| Crystal | Symmetry | Case | expt. | Method | Remark | Result |
|---|---|---|---|---|---|---|
| beta-FeB | Pnma | -1.2% (100) biaxial strain | unstrained FeB (Pnma): ordered moment = 1.1 μB (for Fe, 4 K, magnetisation) | DFT (PBE) | - | DOS within ~0.2 eV of E$_F$ 0.760 states/eV per atom; spin polarization P close to the Fermi level -72.74 %; largest atomic spin magnetic moment 1.233 μ_B; strain energy E$_s$ 3.142 meV atom⁻¹; average in-plane stress (tensile positive) -5.397 GPa |
| HfTiSi$_4$ | F222 | - | - | optB86b-vdW | - | DOS within ~0.2 eV of E$_F$ 0.345 states/eV per atom |
| SrFeNO$_2$ | P4/mmm | - | - | DFT (PBE) | - | DOS within ~0.2 eV of E$_F$ 0.442 states/eV per atom; spin polarization P close to the Fermi level -2.58 %; largest atomic spin magnetic moment 2.142 μ_B |
| Ti$_2$SiGe | Pmmm | - | - | WC | - | DOS within ~0.2 eV of E$_F$ 0.610 states/eV per atom |
| CoAuGeSi | Pmn2$_1$ | -1.2% (010) biaxial strain | - | rev-vdW-DF2 | - | DOS within ~0.2 eV of E$_F$ 0.366 states/eV per atom |
| Cs$_2$PtAuH$_6$ | Fm-3m | - | - | PW91 | - | DOS within ~0.2 eV of E$_F$ 0.153 states/eV per atom; second-order elastic constant C$_{11}$ -4.36 GPa; second-order elastic constant C$_{12}$ 34.87 GPa; second-order elastic constant C$_{44}$ 18.42 GPa |
| InSbTe3 | Immm | at 2 GPa | - | DFT-LDA | doubtful | DOS within ~0.2 eV of E$_F$ 0.351 states/eV per atom |
| hR3-CaSi$_2$ | - | - | - | DFT (PBE) | - | DOS within ~0.2 eV of E$_F$ 0.229 states/eV per atom; average Fermi velocity 4.037 10⁵ m/s; Drude plasma energy ħω_p averaged over directions 2.294 eV; intraband plasma energy for polarisation parallel to the basal plane 1.977 eV; ħω_p,c 2.823 eV; direction-averaged ρλ 44.02 10⁻¹⁶ Ω m² |
| Nb$_2$CPb | P6$_3$/mmc | - | - | DFT-LDA | - | DOS within ~0.2 eV of E$_F$ 0.456 states/eV per atom |
| cubic Laves phase DyAl$_2$ | - | - | - | DFT (PBEsol) | doubtful | DOS within ~0.2 eV of E$_F$ 2.218 states/eV per atom; spin polarization P close to the Fermi level -69.92 % |
| WMo$_3$Ni$_2$Pt$_2$ | Pmm2 | constrained to the WMo$_3$Ir$_2$Pt$_2$ lattice | - | DFT (PBE) | - | DOS within ~0.2 eV of E$_F$ 0.865 states/eV per atom |
| LuTmIn2 | Fm-3m | - | - | r2SCAN meta-GGA | - | DOS within ~0.2 eV of E$_F$ 2.407 states/eV per atom; average Fermi velocity 1.601 10⁵ m/s; spin polarization P close to the Fermi level -76.58 %; largest atomic spin magnetic moment 1.477 μ_B |
| NbTiO$_4$ | I-4m2 | constrained to the NbWO$_4$ lattice | - | DFT (PBE) | - | DOS within ~0.2 eV of E$_F$ 0.549 states/eV per atom |
| Os | P63/mmc | - | - | DFT (PBE) | doubtful | DOS within ~0.2 eV of E$_F$ 0.589 states/eV per atom |
| Ag$_3$Au$_2$InSn$_2$ | Pm | uniaxially strained by -2.4% along [001] | - | r2SCAN meta-GGA | - | DOS within ~0.2 eV of E$_F$ 0.295 states/eV per atom; strain energy E$_s$ 0.508 meV atom⁻¹; uniaxial stress σ (positive in tension) -0.438 GPa |
| CsCl-type LaAg | Pm-3m | - | - | PBE+D3 | - | DOS within ~0.2 eV of E$_F$ 1.100 states/eV per atom; average Fermi velocity 4.454 10⁵ m/s |